First-principles data

| crystal | symmetry | experiment | method | result |
|---|---|---|---|---|
| Rb2TiO3 | Cmce | - | r2SCAN | Rb 4p orbital occupancy per atom 6.0; occupied Rb 4p band center relative to the valence band maximum -9.14 eV; Ti 3d orbital occupancy per atom 2.2; occupied Ti 3d band center relative to the valence band maximum -1.91 eV; O 2p orbital occupancy per atom 5.0; occupied O 2p band center relative to the valence band maximum -1.21 eV |
| monoclinic Ba5Au2N2 | #12 | - | r2SCAN+rVV10 | EFG tensor eigenvalue Vzz for N 0.75 ×10²¹ V/m²; electric field gradient asymmetry η at the nitrogen nucleus 0.76; N NQCC (absolute value) 0.373 MHz; frequency of the uppermost N NQR line 0.351 MHz |
| triclinic Mn3Fe5O12 | #1 | - | r2SCAN+U | calculated min. direct gap 0.98 eV |
| FeCo2Ir | P4/mmm | - | r2SCAN | ρλ along the worst axis 7.73 ×10⁻¹⁶ Ω m²; spin polarization P of the electric current 19 % |
| trigonal Y3PtZn2 | #164 | - | r2SCAN | formation enthalpy -0.7 eV atom⁻¹ |
| LaAu4Al | Cmmm | - | r2SCAN | formation enthalpy -0.7 eV atom⁻¹ |
| cubic VFeCoSi | #216 | VFeCoSi (alloy, Fm-3m): saturation moment per atom = 0.525 μB (film, 10 K, saturation magnetisation) | r2SCAN | magnetization M 0.5 μB per atom |
| triclinic C15H19CuN3O2 | #2 | - | r2SCAN+rVV10 shifted to the HSE06 gap | refractive index extrapolated to infinite wavelength 1.82; electronic contribution to the dielectric constant 3.32; optical constant n at 589 nm 1.89; Δn (long-wavelength limit) 0.393; birefringence value (Δn) at λ = 589 nm 0.460; V-number 14 |
| CsUO3Cl | P21/m | - | r2SCAN | EFG tensor eigenvalue Vzz for Cs -6.51 ×10²¹ V/m²; electric field gradient asymmetry η at the cesium nucleus 0.18; Cs NQCC (absolute value) 0.540 MHz; frequency of the uppermost Cs NQR line 0.115 MHz; EFG tensor eigenvalue Vzz for U 59.8 ×10²¹ V/m²; electric field gradient asymmetry η at the uranium nucleus 0.90 |
| Y6BiAs2S3 | C2/m | - | r2SCAN | calculated E_gap with SO coupling 0.00 eV |
| triclinic Au13In2 | #2 | - | r2SCAN | formation enthalpy 0.0 eV atom⁻¹ |
| triclinic ZnSb2F12 | #2 | - | r2SCAN+rVV10 | 11 component of the elastic stiffness tensor in Voigt notation 50.6 GPa; 12 component of the elastic stiffness tensor in Voigt notation 16.8 GPa; 13 component of the elastic stiffness tensor in Voigt notation 14.0 GPa; 22 component of the elastic stiffness tensor in Voigt notation 73.7 GPa; 23 component of the elastic stiffness tensor in Voigt notation 20.3 GPa; 33 component of the elastic stiffness tensor in Voigt notation 43.7 GPa |